[optB88-vdW] perovskite potassium trifluoronickelate: cell volume per atom = 13 Å³/atom
[revPBE+D3] Tl3PS4 (Pnma) (remark: D3 may have made this false): cell volume per atom = 33 Å³/atom [expt.: volume = 26.53 Å³/atom (diffraction)]